DFT results

compound; space group; system; method; remark; result; experimental value
Mn4Ni5; I4/m; -; PBEsol+DMFT; -; "long-time d-shell moment in the paramagnet (maximum over sites) 1.224 μ_B; max. instantaneous d moment 2.328 μ_B; quasiparticle mass enhancement 1/Z 2.238"; -
Ba2PtNi3; R-3m; +2% uniaxial strain along [0001]; r2SCAN; -; "D(E) averaged from about 0.2 eV below to about 0.2 eV above E_F 0.483 states/eV per atom; total energy per atom referenced to zero strain 1.729 meV atom⁻¹; uniaxial stress σ (positive in tension) 1.392 GPa"; -
Sc2Si4O11; P-1; -; r²SCAN+rVV10; doubtful: it includes the strain energy of another functional's geometry; ΔE_f -3.19 eV per atom; -
ordered Ge0.75Si0.25; P21/m; (001) biaxial strain, ε = +1%; PBEsol; -; average volume per atom 22.5 Å³ per atom; -
HfSnPt2Se8; P2/m; +1.5% biaxial strain in the (001) plane; rev-vdW-DF2; -; average volume per atom 23.6 Å³ per atom; -
Nb5Ni; Cmmm; -; r2SCAN; -; average volume per atom 16.7 Å³ per atom; Nb5Ni (Fd-3m): volume 16.44 Å³/atom (diffraction)
RbBiS2; R-3m; -; PBEsol; -; ΔE_f -0.81 eV per atom; -
Cs2CaZn2Te4; C2/m; -; PBEsol; -; average volume per atom 34.5 Å³ per atom; -
Na2IrF6; P-31m; -; HISS; -; magnetic moment 0.11 Bohr magnetons per atom; -
C7H11NO4; P21; at 1 GPa; vdW-DF3-opt1; doubtful; m_e* 3.58 m_e; -
NbNi2Al5; I4/mmm; -; SCAN+rVV10; -; average volume per atom 13.6 Å³ per atom; -
Ti2TaCu6; P6/mmm; under 6 GPa; TPSS; -; D(E) averaged from about 0.2 eV below to about 0.2 eV above E_F 0.485 states/eV per atom; -